First-principles data

orthorhombic Sr$_{2}$FeO$_{5}$C (Amm2) / r2SCAN+U / atomic volume 13.7 Å³ per atom
hexagonal Ta$_{2}$FeSe$_{6}$ (P6$_{3}$/mcm) / r2SCAN+rVV10 / atomic volume 21.3 Å³ per atom
monoclinic lithium hafnate (C2/m) / PBE / atomic volume 10.4 Å³ per atom
orthorhombic Mn$_{2}$ThGeC (Cmcm) / r²SCAN / atomic volume 16.3 Å³ per atom
cubic Cu$_{2}$Pt$_{6}$B (Fm$\bar{3}$m) / r²SCAN / atomic volume 14.1 Å³ per atom
tetragonal Re$_{2}$BaC$_{2}$ (I4/mmm) / r²SCAN / atomic volume 17.9 Å³ per atom
rhombohedral Au$_{3}$Cs$_{3}$P$_{2}$ (R$\bar{3}$m) / r2SCAN+rVV10 / atomic volume 31.2 Å³ per atom
Sr3Ge2O7 (I4/mmm) / PBE / atomic volume 12.6 Å³ per atom
tetragonal Mn$_{4}$MgLa$_{4}$I (P4/m) / PBE / atomic volume 26.0 Å³ per atom
PtSnBr6 (R3) / rev-vdW-DF2 / atomic volume 31.0 Å³ per atom
CrVICl3 (C2/c) / r2SCAN+U+rVV10 / atomic volume 25.9 Å³ per atom
Li5BrCl4 (R3m) / PBE / atomic volume 21.4 Å³ per atom
orthorhombic AlAuAc (Imm2) / r²SCAN / atomic volume 25.6 Å³ per atom
orthorhombic RuUGe (Pnma), non-spin-polarized / r²SCAN / atomic volume 17.8 Å³ per atom
monoclinic Lu$_{4}$Ca$_{5}$O$_{11}$ (C2/m) / r²SCAN / atomic volume 13.6 Å³ per atom
Sr2CdF6 (P-62m) / r²SCAN / atomic volume 13.5 Å³ per atom
trigonal GaKF$_{3}$ (P$\bar{3}$m1) / r2SCAN+rVV10 / atomic volume 19.0 Å³ per atom
monoclinic Tc$_{2}$TiO$_{6}$ (C2/m) / r²SCAN / atomic volume 10.4 Å³ per atom
monoclinic RhNiSr$_{2}$O$_{6}$ (P2$_{1}$/c) / r²SCAN / atomic volume 11.9 Å³ per atom
orthorhombic copper(II) chromate (Cmcm) / r2SCAN+U / atomic volume 11.6 Å³ per atom
orthorhombic BaSi$_{3}$P$_{4}$Se (I2$_{1}$2$_{1}$2$_{1}$) / r2SCAN+rVV10 / atomic volume 21.8 Å³ per atom
cubic manganese(II) fluoride (Fd$\bar{3}$m) / r2SCAN+U / atomic volume 32.2 Å³ per atom; vs observed: MnF2 (P42/mnm): volume 13.10 Å³/atom (diffraction)
rhombohedral Nb$_{5}$B$_{12}$ (R$\bar{3}$m), non-spin-polarized / r²SCAN / atomic volume 9.5 Å³ per atom
tetragonal Mg$_{5}$N$_{2}$TeBr$_{2}$ (I4/mmm) / r2SCAN+rVV10 / atomic volume 18.9 Å³ per atom